Computed values

When rock-salt SrS (Fm-3m) (+2% uniaxial strain along [001]) is calculated with PET-MAD-S 1.6 (machine-learned potential), the energy relative to the unstrained cell is 3.608 meV/atom and the uniaxial stress, positive in tension is 2.000 GPa.

When TcO2 (P42/mnm) is calculated with MACE-MPA-0 (machine-learned potential), the volume is 10.8 Å³/atom.

When PbHfBa$_{2}$O$_{6}$ (P4/mmm) (biaxial ε$_{∥}$ = -0.75%, (001) plane) is calculated with HSE06@PBE, the calculated smallest direct gap is 2.294 eV.

We ran DFT (r2SCAN) on Zr$_{2}$BiNaO$_{6}$ (Amm2) (remark: doubtful: it includes the strain energy of another functional's geometry) and found that its formation energy is -2.84 eV/atom.

We ran PET-OMat-S (machine-learned potential) on TiZrBa$_{2}$O$_{6}$ (Fm-3m) (biaxial ε$_{∥}$ = +1%, (001) plane) (remark: without LO-TO splitting) and found that its highest zone-center phonon frequency is 731 cm-1.

When NbTa$_{2}$CN$_{2}$ (Ima2) is calculated with DFT (PBE), the density is 11.63 g/cm³, the mean distance to the nearest neighbour is 2.102 Å, the lattice constant a is 5.863 Å, the lattice constant b is 9.093 Å and the lattice constant c is 5.298 Å.

We ran DFT (PBE) on NaSi2N3 (Cmc21) (-2.4% uniaxial strain along [010]) and found that its calculated smallest direct gap is 4.473 eV.

When TiHf$_{2}$O$_{6}$ (Immm) is calculated with DFT (PBEsol) (remark: doubtful), the hole mass (harmonic mean over directions) is 0.664 m_e.

When Zr$_{3}$TaN$_{4}$ (R-3m) is calculated with PET-OMat-S (machine-learned potential), the bulk modulus is 258 GPa.

We ran DFT (PBEsol) on rhombohedral germanium(II) selenide (R3m) and found that its lowest optical phonon at the zone centre (negative if imaginary) is 76.35 cm⁻¹.

We ran DFT (PBEsol) on Sn$_{3}$SiO$_{8}$ (P2/m) and found that its density is 6.397 g/cm³, its mean distance to the nearest neighbour is 1.943 Å, its lattice constant a is 4.609 Å, its lattice constant b is 3.100 Å, its lattice constant c is 9.308 Å and its β of the conventional cell is 91.05 °.

In the lab, Si (P63/mmc) shows a highest zone-centre phonon of 516 cm⁻¹ (4-layer polytype, powder, Raman at room temperature). When lonsdaleite elemental silicon is calculated with GFN1-xTB (tight binding) (remark: without LO-TO splitting), the highest zone-center phonon frequency is 439 cm-1.

We ran PET-OMat-S (machine-learned potential) on PbSnSeTe (Pmm2) and found that its formation energy is -0.40 eV/atom.

When an atomically thin sheet of Bi$_{2}$Te$_{2}$Se (in-plane ε$_{xx}$ = ε$_{yy}$ = -1%) is calculated with DFT (PBEsol), the lowest optical phonon at the zone centre (negative if imaginary) is 39.88 cm⁻¹.

We ran DFT (PBEsol) on PdCo$_{5}$ (Amm2) (biaxial ε$_{∥}$ = -1.5%, (001) plane) (remark: doubtful) and found that its energy relative to the unstrained cell is 6.819 meV/atom.

In the lab, unstrained Y2O3 (Ia-3) shows a band gap of 5.6 eV (approximate). When A-type yttrium sesquioxide (P-3m1) ((10-10) biaxial strain, ε$_{∥}$ = +2%, ε$_{⊥}$ = 0) is calculated with HSE06@PBE, the calculated band gap is 5.87 eV.

When NbZrO$_{4}$ (R-3m) is calculated with DFT (PBEsol), the density of states within about 0.2 eV of the Fermi level is 0.909 states/eV per atom.

We ran DFT (PBE) on an atomically thin sheet of CrTa$_{3}$Se$_{8}$ (remark: doubtful: it includes the strain energy of another functional's geometry) and found that its formation energy is -0.69 eV/atom.

When CsBr (CsCl type, Pm-3m) is measured, the band gap is 7.3 eV (mostly low-temperature values). When B1 caesium bromide is calculated with GW (G0W0 from PBE), the calculated band gap is 6.57 eV.

When AlCuNiMo (Pmmm) (biaxial ε$_{∥}$ = -0.5%, (001) plane) is calculated with PET-OMAD-S (machine-learned potential), the volume is 12.8 Å³/atom.

In experiments on unstrained SrNa2GeS4 (R3c), the band gap is 3.8 eV (powder, optical absorption edge). When SrNa$_{2}$GeS$_{4}$ (I-42m) (-3% uniaxial strain parallel to [001]) is calculated with HSE06@PBE, the calculated smallest direct gap is 3.702 eV.

We ran PET-MAD-S 1.6 (machine-learned potential) on hafnium(IV) carbide (HfC) (P6$_{3}$mc) and found that its volume is 14.8 Å³/atom.

When Al$_{3}$GaZn$_{2}$O$_{8}$ (Cm) (+3% uniaxial strain parallel to [010]) is calculated with DFT (PBEsol), the volume is 10.1 Å³/atom.

When PtFeSe$_{2}$ (P-3m1) is calculated with MACE-MPA-0 (machine-learned potential), the formation energy is -0.05 eV/atom.

In the lab, ZrSiO4 (I41/amd) shows a volume of 10.90 Å³/atom (diffraction). We ran DFT (PBEsol) on zirconium(IV) silicate (ZrSiO$_{4}$) (P2) and found that its volume is 15.7 Å³/atom.

When Ni$_{2}$Pt$_{2}$Co (Imm2) is calculated with DFT (PBE) (remark: doubtful: it includes the strain energy of another functional's geometry), the formation energy is -0.02 eV/atom.

In experiments on TiFe2 (P63/mmc), the ordered moment is 1.4 μB (for Fe, the largest, on the 6h site, at 4 K). We ran AM05 on C14 Laves phase TiFe2 (P63/mmc) and found that its density of states within about 0.4 eV of the Fermi level is 1.334 states/eV per atom, its spin polarisation near the Fermi level is -9.67 % and its largest spin moment on one atom is 0.876 μB.

When an atomically thin sheet of SnMg$_{2}$Br$_{6}$ (in-plane ε$_{xx}$ = ε$_{yy}$ = -1.5%) is calculated with DFT (LDA), the ionization energy is 6.60 eV.

When SnZrCl$_{8}$ (P2) is calculated with PBE+D3(BJ), the lowest optical phonon at the zone centre (negative if imaginary) is 41.63 cm⁻¹, the mean electronic relative permittivity is 3.433 and the long-wavelength refractive index (mean over directions) is 1.853.

When PbCo$_{3}$MnGe$_{3}$ (R3) (in the MnCo$_{3}$PbSi$_{3}$ lattice) is calculated with optB88-vdW, the calculated band gap is 0.00 eV.

In experiments on unstrained RhFe3N (Pm-3m), the net moment is 1.66 μB/atom (from the saturation magnetisation). We ran DFT (PBEsol) on antiperovskite RhFe$_{3}$N (Pm-3m) (biaxial ε$_{∥}$ = +1%, (001) plane) and found that its net magnetic moment is 1.63 μB/atom.

When PdNi7 (C2/m) is calculated with DFT (r2SCAN) (remark: doubtful: it includes the strain energy of another functional's geometry), the formation energy is 0.03 eV/atom.